Computed values

## scheelite-type CaMoO4 (#88), Cu_Ca, 1 in 4
CAM-B3LYP results
remark: doubtful
theoretical largest energy gap near the Fermi level: 6.484 eV
measured: undoped CaMoO4 (tetragonal scheelite, I41/a): band gap = 4.5 eV (single crystal, optical absorption)

## Cu2ZnGeTe4 (#82)
hybrid DFT (HSE06) results
remark: doubtful
theoretical largest energy gap near the Fermi level: 0.694 eV

## alpha-PbO2, Mg_Pb, 12.5% Mg
B3PW91 results
remark: doubtful: the moment doesn't fit the electron count, so bands are partly filled on this k-mesh
theoretical largest energy gap near the Fermi level: 0.237 eV
theoretical energy of the lowest unoccupied state relative to the highest occupied state: 0.000 eV
total spin magnetic moment of the cell: 2.25 Bohr magnetons
maximum spin magnetic moment on a single atom: 0.451 Bohr magnetons
measured: undoped PbO2 (β, P42/mnm): optical gap = 1.7 eV

## Y3TaO7 (#63), Sr_Y (8-fold site), 1 in 12
r²SCAN+D3(BJ)-ATM results
remark: doubtful: the cell's symmetry or starting geometry may have kept it from a lower structure
theoretical largest energy gap near the Fermi level: 4.075 eV
theoretical energy of the lowest unoccupied state relative to the highest occupied state: 0.000 eV

## RbLaS2 (#166), Vac_Rb⁰, 28-atom cell
r²SCAN0 results
theoretical largest energy gap near the Fermi level: 3.711 eV
total spin magnetic moment of the cell: 1 Bohr magnetons
maximum spin magnetic moment on a single atom: 0.072 Bohr magnetons
measured: RbLaS2 (R-3m): band gap = 3.84 eV (doped, band edge in photoluminescence excitation)

## chalcopyrite CuGaTe2, As_Cu, 1 in 8
r²SCANh results
theoretical largest energy gap near the Fermi level: 1.200 eV
theoretical energy of the lowest unoccupied state relative to the highest occupied state: 1.200 eV
measured: undoped CuGaTe2 (chalcopyrite, I-42d): band gap = 1.23 eV

## ZrTiSnS6, neutral Sn vacancy in a sheet, 36-atom cell
hybrid DFT (HSE06) results
theoretical largest energy gap near the Fermi level: 1.528 eV
theoretical energy of the lowest unoccupied state relative to the highest occupied state: 1.528 eV

## Cd2SeTe (#25)
rVV10 results
theoretical largest energy gap near the Fermi level: 0.214 eV
theoretical energy of the lowest unoccupied state relative to the highest occupied state: 0.214 eV

## Ba2In2O5 (#25), Vac_Ba⁰, 36-atom cell
DFT (PBEsol) results
remark: doubtful: the moment doesn't fit the electron count, so bands are partly filled on this k-mesh
theoretical largest energy gap near the Fermi level: 0.881 eV
theoretical energy of the lowest unoccupied state relative to the highest occupied state: 0.000 eV
measured: Ba2In2O5 (Ima2): optical gap = 2.94 eV (at an unstated temperature, by diffuse reflectance spectroscopy, on a polycrystal)

## InNbO4 (#13)
mTASK results
theoretical largest energy gap near the Fermi level: 4.548 eV
theoretical energy of the lowest unoccupied state relative to the highest occupied state: 4.548 eV

## Li2ZnGeO4 (#31), Vac_Ge⁰, 32-atom cell
hybrid DFT (HSE06) results
remark: doubtful
theoretical largest energy gap near the Fermi level: 2.538 eV

## Al6PAs5 (#115), Vac_Al⁰ (site 2 of 3), 48-atom cell
hybrid DFT (HSE06) results
remark: doubtful: the cell, or its vacuum, may be too small for this result
theoretical largest energy gap near the Fermi level: 1.473 eV
theoretical energy of the lowest unoccupied state relative to the highest occupied state: 0.000 eV